First-principles data

AgBiNF (P3m1, trigonal) by PBE+D3(BJ) → ΔHf 0.09 eV/atom
BaNi2GeIn (I4mm, tetragonal) by PET-OMat-S (machine-learned potential) → cell volume per atom 22.0 Å^3/atom
AgH (P6_3mc, hexagonal) by MACE-MPA-0+D3(BJ) (machine-learned potential) → cell volume per atom 10.9 Å^3/atom
ZnSnO3 (R3m, rhombohedral), +2.4% biaxial strain in the (0001) plane, other dimensions held by HSE06 → calculated min. direct gap 1.179 eV; vs experiment: unstrained ZnSnO3 (R-3): optical gap 3.7 eV (at an unstated temperature, by optical absorption)
wurtzite HgTe (P63mc) by PET-MAD-S 1.6 (machine-learned potential) → ΔHf -0.21 eV/atom; vs experiment: HgTe (F-43m): formation enthalpy -7.6 kcal/mol (298 K)
In2GaAlO6 (R3, rhombohedral), +3% biaxial strain in the (0001) plane, other dimensions held by PBEsol → calculated VBM–CBM gap 1.68 eV
antifluorite Mg2Ge (Fm-3m, cubic) by r²SCAN → Poisson's ratio νH in the Hill approximation 0.165, longitudinal wave velocity of the polycrystalline aggregate 6.242 km s⁻¹, shear sound speed (polycrystalline) 3.953 km s⁻¹, Debye temperature from elastic constants 465.7 K; vs experiment: Debye temperature 363 K
PdCo5 (P-6m2, hexagonal), +2.4% biaxial strain in the (11-20) plane by PBE (remark: doubtful) → elastic strain energy 13.52 meV per atom